Simulation summary

cubic Ti (space group Fm-3m) by DFT (PBE) → single-crystal elastic constant C44 58.55 GPa
rock-salt HfN (space group Fm-3m) by optB88-vdW → single-crystal elastic constant C44 109.8 GPa, ν_VRH 0.266, polycrystalline P-wave velocity 5.882 km s⁻¹, aggregate shear-wave velocity V_S 3.320 km s⁻¹, Debye temperature derived from elastic moduli 486.9 K; vs experiment: C44 150 GPa (rock salt), Poisson's ratio 0.25 (cubic), Debye temperature 421 K (B1, calorimetric, computed per mole of metal atoms only, low-temperature specific heat)
rhombohedral VNbCO (space group R3m) by PET-OMAD-S (machine-learned potential) → single-crystal elastic constant C44 56.32 GPa, ν_VRH 0.351, polycrystalline P-wave velocity 6.753 km s⁻¹, aggregate shear-wave velocity V_S 3.236 km s⁻¹, Debye temperature derived from elastic moduli 501.9 K
In2SeS (space group P-6m2) by PET-OMAD-S+D3(BJ) (machine-learned potential) → single-crystal elastic constant C44 13.69 GPa, ν_VRH 0.292
rhombohedral Zn2SnSiO6 (space group R3) by rigid-ion Morse (force field) → single-crystal elastic constant C44 41.48 GPa, ν_VRH 0.313
tetragonal PbHgTe2 (lead mercury telluride) (space group P4/mmm) by r2SCAN+rVV10 → single-crystal elastic constant C44 10.02 GPa, ν_VRH 0.336, polycrystalline P-wave velocity 2.825 km s⁻¹, aggregate shear-wave velocity V_S 1.403 km s⁻¹, Debye temperature derived from elastic moduli 149.0 K
trigonal Co-Ni-Pt compound Co2NiPt3 (space group P-3m1) by EAM (force field) → single-crystal elastic constant C44 37.63 GPa, ν_VRH 0.416, polycrystalline P-wave velocity 4.049 km s⁻¹, aggregate shear-wave velocity V_S 1.538 km s⁻¹, Debye temperature derived from elastic moduli 224.5 K
rhombohedral GeSn2N4 (space group R3m) by SevenNet-0 (machine-learned potential) → single-crystal elastic constant C44 64.46 GPa, ν_VRH 0.298, H_V (empirical estimate) 11.30 GPa, polycrystalline P-wave velocity 6.148 km s⁻¹, aggregate shear-wave velocity V_S 3.296 km s⁻¹, Debye temperature derived from elastic moduli 470.9 K
trigonal MgGeN2 (space group P3m1) by DFT (PBE) → single-crystal elastic constant C44 55.39 GPa
Al4C2Si (space group R3m) by PET-MAD-S 1.6 (machine-learned potential) (remark: doubtful: it relaxed to a cell whose proportions differ from the given one's by over 8%) → single-crystal elastic constant C44 17.59 GPa, ν_VRH 0.351, polycrystalline P-wave velocity 7.307 km s⁻¹, aggregate shear-wave velocity V_S 3.501 km s⁻¹, Debye temperature derived from elastic moduli 489.9 K
cubic SrRuO3 (space group Pm-3m) by DFT (PBE) → single-crystal elastic constant C44 67.52 GPa, ν_VRH 0.285, polycrystalline P-wave velocity 6.580 km s⁻¹, aggregate shear-wave velocity V_S 3.608 km s⁻¹, Debye temperature derived from elastic moduli 516.7 K; vs experiment: SrRuO3 (Pnma): Poisson's ratio 0.343 (polycrystal, 97% dense, ultrasonic pulse-echo), longitudinal speed of sound 6.312 km/s (polycrystal, 295 K, experimental column of Table IV), transverse speed of sound 3.083 km/s (polycrystal, 295 K, experimental column of Table IV); SrRuO3 (orthorhombic distorted perovskite, Pnma): Debye temperature 368 K (ceramic, calorimetric, thermal relaxation calorimetry)
ilmenite-type MnTiO3 by SevenNet-0 (machine-learned potential) → single-crystal elastic constant C44 39.14 GPa, ν_VRH 0.350, polycrystalline P-wave velocity 6.920 km s⁻¹, aggregate shear-wave velocity V_S 3.325 km s⁻¹, Debye temperature derived from elastic moduli 496.7 K
tetragonal Pt-Au compound Pt3Au5 (space group P4mm) by PET-OMat-S (machine-learned potential) → single-crystal elastic constant C44 31.45 GPa
hexagonal ZrVN2 (zirconium vanadium nitride) (space group P-6m2) by PET-OMat-S (machine-learned potential) → single-crystal elastic constant C44 75.67 GPa, ν_VRH 0.302, polycrystalline P-wave velocity 7.660 km s⁻¹, aggregate shear-wave velocity V_S 4.076 km s⁻¹, Debye temperature derived from elastic moduli 623.0 K
rhombohedral NiHfO3 (nickel hafnium oxide) (space group R-3) by PET-OMat-S (machine-learned potential) → single-crystal elastic constant C44 76.89 GPa, ν_VRH 0.299, polycrystalline P-wave velocity 5.653 km s⁻¹, aggregate shear-wave velocity V_S 3.025 km s⁻¹, Debye temperature derived from elastic moduli 445.6 K
In2GaAs3 (space group P3m1), on the lattice of In2GaSb3 by MACE-MPA-0 (machine-learned potential) → single-crystal elastic constant C44 18.22 GPa, ν_VRH 0.130, polycrystalline P-wave velocity 3.346 km s⁻¹, aggregate shear-wave velocity V_S 2.182 km s⁻¹, Debye temperature derived from elastic moduli 219.8 K
CuI2 (space group P4/mmm) by GFN1-xTB (tight binding) → single-crystal elastic constant C44 -1.28 GPa
Sc2Ga2AlN5 (space group R3m) by SevenNet-0 (machine-learned potential) → single-crystal elastic constant C44 93.74 GPa, ν_VRH 0.309, polycrystalline P-wave velocity 7.960 km s⁻¹, aggregate shear-wave velocity V_S 4.181 km s⁻¹, Debye temperature derived from elastic moduli 644.2 K
InGa3As4 (space group P3m1) by DFT (PBE) (remark: doubtful) → single-crystal elastic constant C44 27.98 GPa, ν_VRH 0.262, H_V (empirical estimate) 4.813 GPa, polycrystalline P-wave velocity 4.381 km s⁻¹, aggregate shear-wave velocity V_S 2.489 km s⁻¹, Debye temperature derived from elastic moduli 281.1 K
rock-salt ZrN (space group Fm-3m) by rSCAN → single-crystal elastic constant C44 128.2 GPa, ν_VRH 0.248, polycrystalline P-wave velocity 8.132 km s⁻¹, aggregate shear-wave velocity V_S 4.710 km s⁻¹, Debye temperature derived from elastic moduli 679.3 K; vs experiment: C44 138 GPa (rock salt), Poisson's ratio 0.25, Debye temperature 515 K (calorimetric)
rhombohedral NiBi2HfO6 (nickel bismuth hafnium oxide) (space group R3) by MACE-MPA-0 (machine-learned potential) → single-crystal elastic constant C44 49.92 GPa, ν_VRH 0.305, polycrystalline P-wave velocity 4.368 km s⁻¹, aggregate shear-wave velocity V_S 2.312 km s⁻¹, Debye temperature derived from elastic moduli 322.2 K
trigonal Ni-Cu-Sn compound Ni5CuSn6 (space group P-3m1) by SevenNet-l3i5 (machine-learned potential) → single-crystal elastic constant C44 50.35 GPa
bcc Mo by revPBE → single-crystal elastic constant C44 100.5 GPa; vs experiment: C44 110 GPa (bcc)
Mg3Si2GeN6 (space group P31m) by MACE-MPA-0 (machine-learned potential) → single-crystal elastic constant C44 28.76 GPa, ν_VRH 0.343, polycrystalline P-wave velocity 7.409 km s⁻¹, aggregate shear-wave velocity V_S 3.618 km s⁻¹, Debye temperature derived from elastic moduli 535.6 K